1. CuSc2PbO6 (P-6m2): GGA-PBE net magnetization 0.0 Bohr magnetons per atom
2. magnesium manganese orthosilicate (Pnma): r²SCAN net magnetization 0.0 Bohr magnetons per atom
3. FeCo2Ni (P4mm): LDA net magnetization 1.6 Bohr magnetons per atom
4. NbTi3O8 (C222): r²SCAN net magnetization 0.1 Bohr magnetons per atom
5. PdNi (P-6m2), +1.5% biaxial strain in the (10-10) plane: AM05 net magnetization 0.5 Bohr magnetons per atom
6. Li2Mn3NbO8 (Cc): PBE+U net magnetization 0.0 Bohr magnetons per atom
7. BaFeMn2O6 (C2/m): r²SCAN net magnetization 1.2 Bohr magnetons per atom
8. SrFe2As4 (Fddd): GGA-PBE net magnetization 0.0 Bohr magnetons per atom
9. NbVS4 (P-6m2): PBE+D3(BJ) net magnetization 0.2 Bohr magnetons per atom
10. Cs2LiVO4 (Cmc21): PBE+U net magnetization 0.0 Bohr magnetons per atom
11. Sr2MnSn2O7 (P-421m): r²SCAN net magnetization 0.0 Bohr magnetons per atom
12. Heusler MnCu2In: LDA net magnetization 0.9 Bohr magnetons per atom [experimental value: saturation moment per atom 1 μB (moment per Mn)]
13. La8Ni2Cr2O17 (C2): r²SCAN net magnetization 0.3 Bohr magnetons per atom
14. CoPtCu6 (P-6m2), +1.5% biaxial strain parallel to (0001): GGA-PBE net magnetization 0.2 Bohr magnetons per atom
15. FePtNi6 (Cmcm): GGA-PBE net magnetization 0.9 Bohr magnetons per atom
16. B-phase vanadium(IV) oxide, uniaxial strain ε = -1% along [100]: GGA-PBEsol net magnetization 0.3 Bohr magnetons per atom